First-principles data

## ZnSbAs (P3m1), lattice parameters set to HgSbAs values
PET-OMAD-S (machine-learned potential) results
remark: without LO-TO splitting
maximum zone-center phonon frequency (no LO-TO splitting): 155 cm-1

## RhIn2 (Cmc21), +1.5% uniaxial strain along [001]
DFT-PBEsol results
remark: without LO-TO splitting
maximum zone-center phonon frequency (no LO-TO splitting): 228 cm-1

## YMgLa₂ (Fm3̄m)
optB88-vdW results
remark: without LO-TO splitting
maximum zone-center phonon frequency (no LO-TO splitting): 178 cm-1

## AlB₄N₅ (R3m)
DFT-r2SCAN results
remark: without LO-TO splitting
maximum zone-center phonon frequency (no LO-TO splitting): 1266 cm-1

## cubic antiperovskite Ca₃GeO (Pm3̄m)
DFT-r2SCAN results
remark: without LO-TO splitting
maximum zone-center phonon frequency (no LO-TO splitting): 347 cm-1

## FrRbAg2Te2 (P-3m1), at 3 GPa
DFT-r2SCAN results
remark: without LO-TO splitting
maximum zone-center phonon frequency (no LO-TO splitting): 150 cm-1

## MnIr₅ (Cmmm)
MACE-MPA-0 (machine-learned potential) results
remark: without LO-TO splitting
maximum zone-center phonon frequency (no LO-TO splitting): 205 cm-1

## VNi (Cmmm)
DFT-HSE06 results
remark: doubtful: it relaxed to a cell whose proportions differ from the given one's by over 8%; without LO-TO splitting
maximum zone-center phonon frequency (no LO-TO splitting): 310 cm-1

## Ir2RhAl3 (Cmmm), -2% biaxial strain in the (001) plane
MACE-MPA-0 (machine-learned potential) results
remark: without LO-TO splitting
maximum zone-center phonon frequency (no LO-TO splitting): 347 cm-1

## NaCd₂GaSe₄ (I4̄)
DFT-r2SCAN results
remark: without LO-TO splitting
maximum zone-center phonon frequency (no LO-TO splitting): 238 cm-1

## EuB₂ (I4/mmm), lattice parameters set to EuC₂ values
PET-OMat-S (machine-learned potential) results
remark: without LO-TO splitting
maximum zone-center phonon frequency (no LO-TO splitting): 1093 cm-1

## TaMoN (P4/nmm)
DFT-PBEsol results
remark: without LO-TO splitting
maximum zone-center phonon frequency (no LO-TO splitting): 600 cm-1

## Sc₂ZnGa (Fm3̄m)
DFT-r2SCAN results
remark: without LO-TO splitting
maximum zone-center phonon frequency (no LO-TO splitting): 235 cm-1

## TaH (Cccm)
DFT-PBEsol results
remark: without LO-TO splitting
maximum zone-center phonon frequency (no LO-TO splitting): 1539 cm-1

## Hf₂WN₃ (Immm)
DFT-PBEsol results
remark: without LO-TO splitting
maximum zone-center phonon frequency (no LO-TO splitting): 560 cm-1

## Ti6HfAl (P-6m2)
DFT-HSE06 results
remark: without LO-TO splitting
maximum zone-center phonon frequency (no LO-TO splitting): 284 cm-1

## Sb₂Se₂Te (R3̄m)
DFT (LDA) results
remark: without LO-TO splitting
maximum zone-center phonon frequency (no LO-TO splitting): 191 cm-1

## InAl₃Sb₃As (P3m1)
PET-OMat-S (machine-learned potential) results
remark: without LO-TO splitting
maximum zone-center phonon frequency (no LO-TO splitting): 336 cm-1

## Cs2AgRhF6 (Fm-3m)
DFT-PBEsol results
remark: without LO-TO splitting
maximum zone-center phonon frequency (no LO-TO splitting): 477 cm-1

## LaRhGe (P4/nmm)
DFT-HSE06 results
remark: without LO-TO splitting
maximum zone-center phonon frequency (no LO-TO splitting): 234 cm-1

## GeBi2Te4 (R-3m), -1% uniaxial strain along [0001]
GFN1-xTB (tight binding) results
remark: without LO-TO splitting
maximum zone-center phonon frequency (no LO-TO splitting): 179 cm-1
observed: unstrained GeBi2Te4 (R-3m): highest zone-centre phonon 152 cm⁻¹ (single crystal, 300 K, Raman scattering)

## Ba2Pb2P2O (I4/mmm)
DFT-r2SCAN results
remark: without LO-TO splitting
maximum zone-center phonon frequency (no LO-TO splitting): 212 cm-1

## KCu3O2 (P2)
DFT-r2SCAN results
remark: without LO-TO splitting
maximum zone-center phonon frequency (no LO-TO splitting): 687 cm-1

## In₃Ga₃SSe₅ (Cm)
HSE06+D3(BJ) results
remark: without LO-TO splitting
maximum zone-center phonon frequency (no LO-TO splitting): 330 cm-1

## TaNbC (Fmmm)
SevenNet-l3i5 (machine-learned potential) results
remark: without LO-TO splitting
maximum zone-center phonon frequency (no LO-TO splitting): 564 cm-1

## Nb₃CN₂ (Amm2)
DFT-PBEsol results
remark: without LO-TO splitting
maximum zone-center phonon frequency (no LO-TO splitting): 725 cm-1

## Ti3Nb3C4N2 (P4mm)
DFT-PBEsol results
remark: without LO-TO splitting
maximum zone-center phonon frequency (no LO-TO splitting): 681 cm-1

## Mg₅ZnS₂Te₄ (P3m1), biaxial ε_∥ = -1.2%, (0001) plane
DFT-PBEsol results
remark: without LO-TO splitting
maximum zone-center phonon frequency (no LO-TO splitting): 370 cm-1

## TeO₃ (R3̄c)
DFT-PBEsol results
remark: without LO-TO splitting
maximum zone-center phonon frequency (no LO-TO splitting): 797 cm-1

## Ta₅Cr (P3̄m1)
DFT-HSE06 results
remark: without LO-TO splitting
maximum zone-center phonon frequency (no LO-TO splitting): 228 cm-1

## FeAs2 (Pnnm), at 8 GPa
PET-OMAD-S (machine-learned potential) results
remark: without LO-TO splitting
maximum zone-center phonon frequency (no LO-TO splitting): 359 cm-1

## CsCuC₂ (P4/mmm)
rev-vdW-DF2 results
remark: without LO-TO splitting
maximum zone-center phonon frequency (no LO-TO splitting): 1936 cm-1
observed: CsCuC2 (P42/mmc): highest zone-centre phonon 1945 cm⁻¹ (powder, Raman)